DFT results

Crystal  Symmetry  Case  expt.  Functional  Result
GaLi₂  Cmcm, #63  +0.5% biaxial strain in the (010) plane  GaLi2 (Cmcm): a = 4.562, b = 9.542, c = 4.364 Å (X-ray diffraction, on the paper's own axes)  r2SCAN  unit-cell parameter a 4.528 Å; c 4.331 Å; theoretical density 3.044 g/cm³; d_max from Li to its first coordination shell 3.263 Å; strain along the (010) plane normal -0.391 %
6H-carborundum  -  +3% uniaxial strain along [0001], other dimensions held  -  PET-OMat-S (machine-learned potential)  elastic strain energy 14.53 meV per atom; stress along the uniaxial loading direction (positive for tension) 14.47 GPa
hcp elemental tin  P6₃/mmc, #194  -  -  BLYP  DOS within ~0.2 eV of E_F 0.643 states/eV per atom
HfPtS2Se2  Pm  -3% uniaxial strain along [010]  -  SevenNet-0+D3(BJ) (machine-learned potential)  lowest zone-centre optic mode frequency (negative when imaginary) 42.89 cm-1
PbZn3Se2Te2  Cm  +1.2% biaxial strain in the (010) plane  -  PBEsol  volume per atom 28.1 Å^3/atom
PtLu₂Li  Fm3̄m, #225  +1.6% uniaxial strain along [001]  -  SevenNet-l3i5 (machine-learned potential)  elastic strain energy 0.822 meV per atom; stress along the uniaxial loading direction (positive for tension) 0.814 GPa
TiSi₂O₆  C222, #21  -2.4% biaxial strain in the (100) plane  -  rigid-ion Morse (force field)  volume per atom 15.1 Å^3/atom
AlSb (aluminium antimonide)  R3̄m, #166  at 8 GPa  AlSb (F-43m) at ambient pressure: volume 28.86 Å³/atom (diffraction)  PBEsol  volume per atom 20.1 Å^3/atom
PbHfSr₂O₆  Fm3̄m, #225  -  -  PBE  volume per atom 14.8 Å^3/atom
ordered W₀.₂₅Mo₀.₇₅N  C2/m, #12  +6.75% shear strain between [100] and [010]  -  PBE  DOS within ~0.2 eV of E_F 0.475 states/eV per atom; elastic strain energy 36.85 meV per atom; shear stress τ 17.04 GPa
ZrTi2N3  Immm  -3% uniaxial strain along [010]  -  optB88-vdW  volume per atom 10.4 Å^3/atom
Sn7ZnO8  Cm  +1% uniaxial strain along [100]  -  rev-vdW-DF2  directionally averaged hole effective mass (harmonic mean) 2.382 m_0; elastic strain energy 0.030 meV per atom; stress along the uniaxial loading direction (positive for tension) 0.179 GPa